First-principles data

## Nb4ZnGaC2 (space group P-6m2)
DFT-PBEsol results
elastic tensor component C$_{33}$: 270.9 GPa
elastic tensor component C$_{44}$: 115.1 GPa
ν (Hill average): 0.249
v$_L$ (polycrystal): 6.484 km/s
S-wave velocity of the polycrystalline material: 3.750 km/s
Debye temperature derived from elastic moduli: 511.2 K

## KNaMgSiS4 (space group I222)
DFT-PBEsol results
electron band mass: 0.28 m0

## HfO$_3$Pb (space group R3c)
DFT-r2SCAN results
volume: 14 Å³ per atom
observed: HfO3Pb (Pbam): volume 14.10 Å³/atom (100 K, diffraction)

## stibnite S$_3$Sb$_2$ (space group Pnma), +4.5% biaxial strain in the (001) plane
rVV10 results
remark: without LO-TO splitting
highest Γ-point phonon frequency: 305 cm⁻¹

## B$_2$Ti$_2$V (space group P4/mbm)
DFT-PBEsol results
formation energy per atom: -0.7 eV/atom

## COS (space group R3m), at 4.5 GPa
HSE06+D3 results
calculated E$_g$^dir: 5.667 eV

## BrH$_4$ILi$_2$O$_2$ (space group Pmm2), +1% uniaxial strain along [001], other dimensions held
DFT-HSE06 results
calculated E$_g$^dir: 4.873 eV

## GaLiMg$_2$S$_4$ (space group I$\bar{4}$2m)
SevenNet-0 (machine-learned potential) results
formation energy per atom: -1.2 eV/atom

## MnRhPtGa (space group F-43m), on the lattice of MnRhPtAl
DFT-HSE06 results
electronic DOS in a window of about ±0.2 eV centered on the Fermi energy: 0.204 states/eV per atom
spin polarization around the Fermi energy: 64.97 %
maximum site-projected spin moment: 4.239 Bohr magnetons

## AuCuIn4 (space group I422)
DFT-PBEsol results
formation energy per atom: -0.1 eV/atom

## Cd$_3$SeTe$_2$ (space group P6$_3$mc)
r2SCAN50 results
calculated E$_g$^dir: 3.418 eV

## Cu$_3$K$_3$Sb$_2$ (space group R$\bar{3}$m)
DFT-PBEsol results
volume: 27 Å³ per atom

## Mg$_3$O$_4$V (space group P2/c), -1.2% biaxial strain in the (100) plane
r2SCAN+rVV10 results
maximum site-projected spin moment: 2.252 Bohr magnetons
energy difference ΔE with respect to the unstrained lattice: 3.262 meV per atom
⟨σ$_∥$⟩ (tension positive): -4.726 GPa

## CdMg2SSe2 (space group Imm2)
DFT-PBEsol results
calculated energy gap: 2.0 eV

## B$_2$Ba$_2$CdO$_6$ (space group C2/m)
BEEF-vdW results
formation energy per atom: -2.5 eV/atom

## Ga$_2$In$_2$PSb$_3$ (space group P3m1)
DFT-r2SCAN results
formation energy per atom: -0.2 eV/atom